Simulation summary

P [Im-3m]
functional: PET-OMat-S (machine-learned potential)
remark: doubtful: it includes the strain energy of another functional's geometry
energy per atom referenced to the R-3m structure: 681.1 meV per atom

C7H10O5 [P21]
functional: rVV10
remark: doubtful
hole effective mass (harmonic mean over directions): 7.620 m₀

strontium plumbate [R-3c]
functional: r2SCAN meta-GGA
electron band mass: 0.47 m₀

intermetallic NbAlCo [P63/mmc], on the lattice of NbRuCo
functional: HSE06 hybrid DFT
spin polarisation in the vicinity of the Fermi level: -42.19 %
highest spin magnetic moment among all atomic sites: 1.647 μ_B

aluminum tantalate [P21/c]
functional: MACE-MPA-0 (machine-learned potential)
enthalpy of formation: -3.07 eV/atom

magnesium tin sulfide Mg4Sn3S7 [Imm2], at 1 GPa
functional: r2SCAN meta-GGA
computed min. direct gap: 0.844 eV

intermetallic CaAgSn2 [P4/nmm]
functional: PET-MAD-S 1.6 (machine-learned potential)
remark: without LO-TO splitting
ω_max(Γ): 189 cm^-1

CaB2Te4 [I4/m]
functional: HSE06 hybrid DFT
computed min. direct gap: 1.693 eV
hole effective mass (harmonic mean over directions): 0.527 m₀

C14H14N4O4 [P-1], +4.5% biaxial strain in the (100) plane
functional: rVV10
computed min. direct gap: 1.739 eV

intermetallic Ta2MoPd9 [P4/mmm]
functional: MVS
magnetization M: 0.35 μ_B/atom

copper palladium carbide Cu3Pd3C2 [R32]
functional: PET-OMat-S (machine-learned potential)
Hill-averaged shear modulus G_H: 44.80 GPa
Hill Young's modulus E_H: 117.5 GPa
c11: 159.8 GPa
c12: 70.52 GPa
c13: 79.70 GPa
c33: 156.6 GPa

intermetallic NaBaHgBi [F-43m], +1.5% biaxial strain in the (111) plane
functional: vdW-DF-C09
remark: doubtful
electron band mass: 0.27 m₀

intermetallic Y3Ni2AuAl3 [P-62m]
functional: SevenNet-0 (machine-learned potential)
remark: without LO-TO splitting
ω_max(Γ): 271 cm^-1

potassium scandium telluride KScTe2 [P63/mmc]
functional: r2SCAN meta-GGA
cell volume per atom: 32.7 Å³/atom

Mg3HgTeSe3 [Imm2]
functional: DFT (PBEsol)
computed energy gap: 0.62 eV

intermetallic Ru3Ir3Co [Cm], spins 120° spiral
functional: r2SCAN meta-GGA
density of electronic states g(E) within roughly 0.4 eV on either side of the Fermi level: 1.034 states/eV per atom
highest spin magnetic moment among all atomic sites: 1.698 μ_B

Cu2SiSe3 [Cc], +4.5% biaxial strain in the (100) plane
functional: PET-OMat-S (machine-learned potential)
cell volume per atom: 22.6 Å³/atom

Hf2Ni2AlAs [I-42d], +2% uniaxial strain along [001], other dimensions held
functional: HSE06 hybrid DFT
remark: doubtful
hole effective mass (harmonic mean over directions): 0.664 m₀

Cr3Ni5 [Cmmm]
functional: MEAM (force field)
cell volume per atom: 11.3 Å³/atom

cobalt palladium silicide CoPdSi [P4/nmm]
functional: DFT (PBEsol)
cell volume per atom: 12.4 Å³/atom

vanadium disulfide [Pa-3]
functional: PBEsol+SOC
highest spin magnetic moment among all atomic sites: 2.416 μ_B
largest magnitude of the atomic orbital moment μ_L: 0.025 μ_B

NaFe2BiO6 [R3], no spin
functional: LAK
remark: doubtful: it includes the strain energy of another functional's geometry
energy relative to the ferromagnetically initialized state: 1746 meV per Fe atom

VSnS2Se2 [Pm], +4.5% biaxial strain in the (100) plane
functional: r2SCAN+rVV10
magnetization M: 0.16 μ_B/atom

dichromium boride [Fddd], +4.5% uniaxial strain along [100]
functional: HSE06 hybrid DFT
cell volume per atom: 9.3 Å³/atom
measured: unstrained Cr2B (I4/mcm): volume 9.67 Å³/atom (diffraction)

intermetallic IrTi7 [P2/m]
functional: AM05
remark: doubtful: it includes the strain energy of another functional's geometry
energy per atom referenced to the Fm-3m structure: -110.5 meV per atom

Zr6HgZn [Pm-3]
functional: r2SCAN meta-GGA
computed energy gap: 0.00 eV

Rb2MgCaF6 [Fm-3m]
functional: r2SCAN meta-GGA
cell volume per atom: 15.2 Å³/atom

intermetallic Nb4Ga3 [P6/mmm]
functional: DFT-LDA
cell volume per atom: 15.7 Å³/atom

rubidium nickel hydride Rb3NiH6 [Fm-3m]
functional: HSE06 hybrid DFT
enthalpy of formation: -0.11 eV/atom

Ba2HfSTe2Se [Immm]
functional: MS-PBEl
enthalpy of formation: -1.72 eV/atom

PbIn2SnO6 [R-3]
functional: GLLB-SC
electron band mass: 0.34 m₀

NiAs-type beryllium telluride [P63/mmc], at 10 GPa
functional: WC
cell volume per atom: 16.9 Å³/atom